rock-salt ClLi (Fm3̄m, cubic), under 5 GPa pressure by DFT (PBEsol) → computed lowest direct bandgap 7.033 eV [experiment: ClLi (rock salt, Fm-3m) at ambient pressure: band gap 9.4 eV (mostly low-temperature values)]
B₈Hf₃Nb (P6/mmm, hexagonal) by PET-OMAD-S (machine-learned potential) → Hill-averaged shear modulus GH 204.8 GPa, modulus of elasticity (Hill average) 473.8 GPa, C11 538.0 GPa, C12 50.09 GPa, C13 140.8 GPa, C33 346.4 GPa
Ca₂Sb (I4/mmm, tetragonal) by PET-OMAD-S (machine-learned potential) → cell volume per atom 30.4 A^3/atom [experiment: Ca2Sb (I4mm): volume 30.04 Å³/atom (diffraction)]
D022 Al₃Ti by PET-OMAD-S (machine-learned potential) → Hill-averaged shear modulus GH 82.61 GPa, modulus of elasticity (Hill average) 194.5 GPa, C11 186.5 GPa, C12 79.38 GPa, C13 42.48 GPa, C33 202.2 GPa [experiment: shear modulus 93 GPa (tI8, polycrystal, average of single-crystal constants), Young's modulus 220 GPa (nanoindentation), C11 217.7 GPa (tetragonal, single crystal), C12 57.7 GPa (tetragonal, single crystal), C13 45.5 GPa (tetragonal, single crystal), C33 217.5 GPa (tetragonal, single crystal)]
BInN₂ (I4̄2d, tetragonal) by DFT (PBEsol) → mass density 6.673 g/cm3, average nearest-neighbor distance 1.748 Å, cell parameter a 4.493 Å, c 7.575 Å, average of the 4 shortest interatomic distances from the B site 1.609 Å
rock-salt SeSr, sheared by +4.5% between the [001] and [110] axes by HSE06@PBE → computed VBM–CBM gap 2.97 eV [experiment: unstrained SeSr (NaCl type, Fm-3m): optical gap 3.73 eV (300 K, absorption edge)]
half-Heusler GeNiTi, under 6 GPa pressure by PBE0 (remark: doubtful: the run may have ended in a false, metastable or unconverged electronic or spin state) → computed lowest direct bandgap 2.529 eV
V (Im3̄m, cubic) by DFT (PBEsol) → mass density 6.525 g/cm3, average nearest-neighbor distance 2.563 Å, cell parameter a 2.960 Å, average of the 8 shortest interatomic distances from the V site 2.563 Å [experiment: density 6 g/cm³ (298 K), a = 3.03 Å (bcc)]